Within DFT-r2SCAN, tetragonal BaSrCaMg in P4mm, tetragonal ((1,1) superlattice) is found to have a formation energy of -0.01 eV/atom. Within r²SCAN+rVV10, K2AlRhSeS3 in Cm (1 + 1 superlattice) (remark: doubtful: it includes the strain energy of another functional's geometry) is found to have a formation energy of -1.17 eV/atom. Within DFT-r2SCAN, CoAuCuIn in P42/mmc (remark: not the ground state; doubtful) is found to have a formation energy of 0.14 eV/atom. Within PET-MAD-S 1.6 (machine-learned potential), B2 RhAl is found to have a formation energy of -1.17 eV/atom. Experiment gives RhAl (Pm-3m) a formation enthalpy of -212.7 kJ/mol (powder, direct synthesis calorimetry). Within PET-OMAD-S (machine-learned potential), trigonal InSnCu2 in P-3m1, trigonal ((4,4) superlattice) is found to have a formation energy of -0.01 eV/atom. tetragonal YCoFeSiGe in P-4m2, tetragonal ((1,1) superlattice) was studied in DFT-HSE06 (remark: doubtful: it includes the strain energy of another functional's geometry), where its formation energy equals -0.36 eV/atom. Ru3As2 in P-3m1 was studied in PET-OMAD-S (machine-learned potential), where its formation energy equals -0.03 eV/atom. trigonal Ba2Sr2Pt2AuZn in P3m1, trigonal ((4,4) superlattice) was studied in DFT-PBEsol, where its formation energy equals -0.55 eV/atom. Within DFT-HSE06, orthorhombic Hf2Ti2In2AlGa in Pmm2, orthorhombic ((1,1) superlattice) is found to have a formation energy of -0.33 eV/atom. orthorhombic Pt10SnPb in Pmmm, orthorhombic ((1,1) superlattice) was studied in DFT-PBEsol, where its formation energy equals -0.12 eV/atom. trigonal GdInO3 in P-3m1, trigonal ((2,2) superlattice) was studied in SevenNet-l3i5 (machine-learned potential), where its formation energy equals -2.40 eV/atom. Within DFT-r2SCAN, tetragonal SrCaPt4Sb4 in P4/nmm, tetragonal ((2,2) superlattice) is found to have a formation energy of -0.82 eV/atom. Ta2AsP in Imm2 (3 + 3 superlattice) was studied in DFT-PBEsol, where its formation energy equals -0.80 eV/atom. hexagonal ordered Hf0.5Zr0.5N in P63/mmc, hexagonal was studied in vdW-DF (remark: doubtful: it includes the strain energy of another functional's geometry), where its formation energy equals -1.96 eV/atom. Nb2Al3Pt3 in Pmmn (2 + 2 superlattice) was studied in PET-MAD-S 1.6 (machine-learned potential), where its formation energy equals -0.64 eV/atom. Within PET-OMat-S (machine-learned potential), hexagonal MnWP2 in P63/mmc, hexagonal is found to have a formation energy of -0.49 eV/atom. Within rSCAN, tetragonal CaMgPb2P4 in I-4, tetragonal ((1,1) superlattice) is found to have a formation energy of -0.27 eV/atom. Zr2Si in I4/mcm was studied in PET-OMat-S (machine-learned potential), where its formation energy equals -0.79 eV/atom. Experimentally, it has a formation enthalpy of -210 kJ/mol (298 K). Within SevenNet-l3i5+D3(BJ) (machine-learned potential), In2AlGaSe6 in R3m (2 + 2 superlattice) is found to have a formation energy of -0.59 eV/atom. tetragonal Zr3Au2In in P4/mmm, tetragonal was studied in AM05 (remark: doubtful: it includes the strain energy of another functional's geometry), where its formation energy equals -0.48 eV/atom. Within DFT-PBEsol, MgZnC in P3m1 (3 + 3 superlattice) is found to have a formation energy of 0.44 eV/atom. tetragonal NiZnGa in P42/mmc, tetragonal was studied in WC, where its formation energy equals -0.29 eV/atom. hexagonal BaHOBr in P63mc, hexagonal was studied in DFT-r2SCAN, where its formation energy equals -2.26 eV/atom. triclinic Lu2TaNbO8 in P-1, triclinic ((2,2) superlattice) was studied in SevenNet-l3i5+D3(BJ) (machine-learned potential), where its formation energy equals -3.25 eV/atom.